Formula, Symmetry, System, measured, Theory, Remark, Result
CsRbLa2O4, P-6m2, -, -, SevenNet-l3i5 (machine-learned potential), -, bulk elastic modulus 63 GPa
OTi₆Tl₂, No. 225, -, -, SevenNet-0 (machine-learned potential), -, aggregate compressional wave velocity V_P 4.754 km s⁻¹; transverse wave speed c_T in a polycrystalline solid 1.939 km s⁻¹; Debye temperature from elastic wave velocities 255.9 K
MgMnSe₂, No. 115, 1.5 GPa, -, PBEsol+DMFT, -, max. long-lived d moment (PM state) 4.793 Bohr magnetons; max. instantaneous d moment 4.814 Bohr magnetons
GeN₈Si₂Ti₃, No. 8, 10 GPa, -, GW (G₀W₀@PBEsol), -, calculated lowest direct bandgap 2.124 eV
CaGeTe₂, No. 74, -, -, HSE06, -, calculated E_g 1.2 eV
C₄₆H₄₄N₆O₂, No. 2, -, -, SCC-DFTB+LJ (tight binding), doubtful, hole effective mass (harmonic mean over directions) 6.558 m₀
AsB₇N₃P₃, No. 44, -, -, M06, -, calculated lowest direct bandgap 2.239 eV
K2In2S3Te, C2, +2% biaxial strain in the (010) plane, -, MGGAC, -, calculated E_g 3.0 eV
Ge₂MoNi₃Si₂, No. 38, -, -, r²SCAN, -, average volume per atom 13 Å3/atom
LiPSeTe, No. 160, -, -, HSE06, -, calculated lowest direct bandgap 0.364 eV; hole effective mass (harmonic mean over directions) 0.065 m₀
AsAuSr, No. 187, (0001) plane strained biaxially by +2.4%, -, GGA-PBEsol, -, average volume per atom 25 Å3/atom
Ta6CuP2, P-62m, -, -, TM, -, heat of formation -0.4 eV/atom
As₂Cs₃Na₆O₁₂Sb, No. 23, [010]–[001] shear strain: +4.5%, -, r2SCANh, -, calculated E_g 4.4 eV
Fe₃Mn₂Ni₃Pt₂, No. 123, -, -, GGA-PBEsol, doubtful, magnetic moment 0.5 μ_B/atom
Br₂Cl₂CsLu, No. 160, 1.5 GPa, -, r²SCAN, doubtful, electron effective mass 1.62 m₀
Hf₂NiPtSi₂, No. 160, -, -, GGA-PBEsol, -, C44 77.10 GPa; Poisson's ratio (Voigt–Reuss–Hill average) 0.300; aggregate compressional wave velocity V_P 5.038 km s⁻¹; transverse wave speed c_T in a polycrystalline solid 2.692 km s⁻¹; Debye temperature from elastic wave velocities 347.5 K
TiO (titanium monoxide), No. 189, (0001) plane strained biaxially by +0.75%, -, HSE06, -, calculated E_g 0.0 eV
Al2SSe2, I41md, at 1 GPa, -, GGA-PBEsol, -, average volume per atom 26 Å3/atom
InSSb₃Te₅, No. 8, -, -, rVV10, -, bulk elastic modulus 31 GPa
Cs2TlAlCl6, Fm-3m, +0.75% biaxial strain in the (111) plane, -, TASK, doubtful, electron effective mass 0.49 m₀
HfPd₅, No. 65, at the lattice parameters of MoPd₅, -, r2SCAN+rVV10, -, calculated E_g 0.0 eV
GdLi₃Sb₂, No. 164, -, -, PET-OMat-S (machine-learned potential), -, average volume per atom 22 Å3/atom
Nb5B6, Cmmm, +1% biaxial strain in the (001) plane, -, r²SCAN, -, a-axis length 3.186 angstrom; unit-cell edge length b 23.02 angstrom; cell length c 3.283 angstrom; crystallographic density D_x 7.304 g/cc; average nearest-neighbour interatomic distance 2.110 angstrom; smallest first-neighbour distance of niobium 2.375 angstrom
chalcopyrite magnesium silicon arsenide, -, [100]–[001] shear strain: +0.75%, unstrained MgSiAs2 (I-42d): band gap = 1.83 eV, GGA-PBEsol, -, calculated lowest direct bandgap 1.057 eV